[GGA-PBEsol] In5NP4 in Imm2, #44: elastic Debye temperature = 299.5 K
[GGA-PBEsol] CsKLi2Se2 in P4mm, #99: elastic Debye temperature = 200.6 K
[LDA] Sc2SbSe in R-3m, #166: elastic Debye temperature = 356.4 K
[GGA-PBEsol] Cu2AlBSe4 in I-4, #82: elastic Debye temperature = 336.0 K
[GGA-PBEsol] Ti4Pt4PbSi3 in I-42m, #121: elastic Debye temperature = 333.5 K
[r²SCAN] CsClF2 in C2/m, #12: elastic Debye temperature = 107.7 K
[GGA-PBEsol] Cs2TiI2Br4 in I4/mmm, #139: elastic Debye temperature = 115.4 K
[GGA-PBEsol] Ba2CaTaS6 in C2/m, #12: elastic Debye temperature = 212.8 K
[HSE] NaLiSn2I6 in R3, #146: elastic Debye temperature = 97.43 K
[GGA-PBEsol] Sr3STe2 in P-3m1, #164: elastic Debye temperature = 239.5 K
[GGA-PBEsol] Cu2S3 in Fdd2, #43: elastic Debye temperature = 325.8 K
[GGA-PBEsol] BeMgSe2 in I-42d, #122: elastic Debye temperature = 322.1 K
[GGA-PBEsol] Pt5Zn in C2/m, #12: elastic Debye temperature = 278.2 K
[GGA-PBEsol] CsCuF5 in Immm: elastic Debye temperature = 223.0 K
[HSE] LaZn4In in Cmmm, #65: elastic Debye temperature = 301.8 K
[GGA-PBEsol] SrPb2SnTe4 in P4/mmm, #123: elastic Debye temperature = 190.0 K
[GGA-PBEsol] Zr2CO in P4/mmm: elastic Debye temperature = 635.0 K
[GGA-PBEsol] loellingite FeAs2, at 8 GPa: elastic Debye temperature = 560.7 K [expt.: FeAs2 (Pnnm) at ambient pressure: Debye temperature = 510 K (single crystal, calorimetric, specific heat)]
[SevenNet-0+D3(BJ) (machine-learned potential)] ScAgSnS3 in Cmc21 (remark: doubtful): elastic Debye temperature = 194.2 K
[r²SCAN] CaMg2BiAs in P3m1: elastic Debye temperature = 287.3 K
[MACE-MPA-0 (machine-learned potential)] Rb2CaClI3 in Immm: elastic Debye temperature = 124.8 K
[PET-MAD-S 1.6 (machine-learned potential)] Al4P3As in Amm2, #38: elastic Debye temperature = 489.1 K
[EAM (force field)] CoNi3Cu8 in P-3m1, #164: elastic Debye temperature = 389.3 K
[GGA-PBEsol] RbCa2TaO5 in Immm, #71: elastic Debye temperature = 458.7 K